Calculated properties

AlIn2GaO6 (space group R3, rhombohedral) was studied in r2SCANh, where its calculated smallest direct gap equals 4.068 eV.

Cd2ZnSe3 (space group Imm2, orthorhombic) (cell parameters taken from Cd2ZnS3) was studied in r2SCAN, where its hole effective mass (harmonic mean over directions) equals 0.261 m_e.

Within CHGNet 0.3.0+D3(BJ) (machine-learned potential), Bi2Te3 (space group R-3m) is found to have a volume per atom of 34 Å^3/atom. When Bi2Te3 (R-3m) is measured, the volume is 33.95 Å³/atom (diffraction).

ceria (ceric oxide) was studied in SevenNet-l3i5 (machine-learned potential), where its volume per atom equals 14 Å^3/atom. Experiment gives it a volume of 13.20 Å³/atom (diffraction).

A sheet of SnSe (-2% biaxial strain in its plane) was studied in PBE, where its electron effective mass m* equals 0.11 m_e.

Within r2SCAN, ThFe2 (space group Fd-3m, cubic) (6 GPa) is found to have a magnetic moment per atom of 1.2 μ_B/atom.

Within LDA, TaVN (space group P3m1, trigonal) (cell parameters taken from TaNbN) is found to have a N(E) within ~0.2 eV of E_F of 0.538 states/eV per atom and an average Fermi velocity of 4.105 10⁵ m/s.

Bi3SbTe6 (space group Pm, monoclinic) (under biaxial strain of +4.5% in the (001) plane) was studied in PBE+D3(BJ), where its lattice parameter along the a axis equals 7.891 angstrom, its lattice parameter b equals 4.551 angstrom, its lattice constant c equals 9.924 angstrom, its density ρ equals 7.315 g/cm³, its ⟨d_NN⟩ equals 3.103 angstrom and its distance from antimony to the closest atom in its first coordination shell equals 3.007 angstrom.

zinc metasilicate (space group Imm2, orthorhombic) (ε = -3% along [010], all other strain components zero) was studied in PBE, where its ⟨d_NN⟩ equals 1.831 angstrom, its distance from zinc to the closest atom in its first coordination shell equals 1.981 angstrom and its distance from Zn to its farthest first-shell neighbor equals 2.040 angstrom.

Within PBEsol, caesium bismuth bromide (space group P-3m1, trigonal) (+1.5% [1-100] uniaxial strain) (remark: doubtful) is found to have a distance from cesium to the closest atom in its first coordination shell of 3.883 angstrom and a distance from Cs to its farthest first-shell neighbor of 4.071 angstrom.

Within PBE, Si3C2Ge (space group Pm) is found to have a volume per atom of 14 Å^3/atom.

Ti2N (space group P-3m1) (on the lattice of Ti2O) was studied in PBEsol, where its basal-plane ρλ equals 8.041 10⁻¹⁶ Ω m² and its product of resistivity and electron mean free path along the c direction equals 6.901 10⁻¹⁶ Ω m².

Zn8Se7Te (space group R3m) (+1.5% uniaxial strain along [0001]) was studied in PBEsol, where its E_strained − E_unstrained equals 1.425 meV/atom and its σ (uniaxial, tension positive) equals 1.428 GPa.

Within PBEsol, scandium orthoaluminate (space group C2/m, monoclinic) (under biaxial strain of +0.8% in the (001) plane) is found to have a distance from Sc to its farthest first-shell neighbor of 2.181 angstrom and an ε_⊥ (normal to the (001) plane) of -0.467 %.

TiWCr2C2 (space group P4mm, tetragonal) (+1.5% [110] uniaxial strain) was studied in PBEsol, where its lattice parameter along the a axis equals 3.041 angstrom, its lattice constant c equals 6.979 angstrom, its density ρ equals 9.255 g/cm³, its ⟨d_NN⟩ equals 1.975 angstrom, its distance from tungsten to the closest atom in its first coordination shell equals 2.092 angstrom and its distance from W to its farthest first-shell neighbor equals 2.168 angstrom.

FeAg3 (space group Pmm2, orthorhombic) was studied in PBEsol, where its magnetic moment per atom equals 0.7 μ_B/atom.

cubic barium metastannate was studied in CHGNet 0.3.0 (machine-learned potential), where its volume per atom equals 15 Å^3/atom. When BaSnO3 (Pm-3m) is measured, the volume is 13.87 Å³/atom (diffraction).

CdSnSSe (space group P4/mmm, tetragonal) was studied in PBE, where its elastic stiffness c13 equals 27.75 GPa, its elastic stiffness c33 equals 122.1 GPa, its elastic stiffness c44 equals 20.59 GPa, its Poisson's ratio (Voigt–Reuss–Hill average) equals 0.297, its longitudinal sound velocity v_l (polycrystalline) equals 3.971 km/s and its transverse sound velocity v_t of the polycrystalline aggregate equals 2.134 km/s.

Cd2ZnS2Se (space group Imm2, orthorhombic) was studied in PBE, where its minimum optical phonon frequency ω_min at the Γ point (imaginary modes negative) equals 48.00 cm-1.

V2RhCoGe2 (space group Pmn21) was studied in LDA (remark: doubtful: it includes the strain energy of another functional's geometry), where its heat of formation equals -0.4 eV per atom.

Ge2SbGaTe5 (space group P3m1, trigonal) (under biaxial strain of -3% in the (0001) plane) was studied in rev-vdW-DF2, where its volume per atom equals 27 Å^3/atom.

Within LDA, WS2 (space group P63/mmc) (-1.5% biaxial strain in the (0001) plane) is found to have a volume per atom of 17 Å^3/atom. In experiments on unstrained WS2 (P63/mmc), the volume is 17.68 Å³/atom (diffraction).

Within r2SCAN, Cd3S2Se (space group Cm) is found to have a density ρ of 5.000 g/cm³, a ⟨d_NN⟩ of 2.564 angstrom, a lattice parameter along the a axis of 15.58 angstrom, a lattice parameter b of 4.224 angstrom, a lattice constant c of 10.04 angstrom and an angle β between the conventional lattice vectors a and c of 105.2 degrees.

TiV4Si3 (space group I4/mcm, tetragonal) was studied in r2SCAN, where its N(E) within ~0.4 eV of E_F equals 0.767 states/eV per atom.

MoVS4 (space group P-3m1) (-1% uniaxial strain along [1-100]) was studied in PBE, where its N(E) within ~0.4 eV of E_F equals 0.299 states/eV per atom, its spin polarization near E_F equals -14.68 % and its largest local magnetic moment (spin contribution) equals 0.594 Bohr magnetons.

A 2D sheet of indium(II) telluride was studied in r2SCAN, where its electron affinity (EA) equals 4.0 eV.

Within MACE-MPA-0 (machine-learned potential), La4O3Te3 (space group P2/m, monoclinic) is found to have a minimum optical phonon frequency ω_min at the Γ point (imaginary modes negative) of -149.4 cm-1.

Within GW (G₀W₀@PBE), AlBN2 (space group P3m1, trigonal) (under biaxial strain of -2% in the (0001) plane) is found to have a calculated electronic band gap of 5.3 eV.

Within PBEsol, CdLaScO4 (space group I4mm, tetragonal) is found to have a volume per atom of 14 Å^3/atom.

Within r2SCAN, Hf3VCN3 (space group Amm2, orthorhombic) (spin polarization neglected) is found to have a N(E) within ~0.4 eV of E_F of 0.393 states/eV per atom.

B2NP (space group P-4m2, tetragonal) was studied in RPBE, where its volume per atom equals 9 Å^3/atom.

A 2D sheet of SnSSe was studied in r2SCAN, where its calculated smallest direct gap equals 1.359 eV.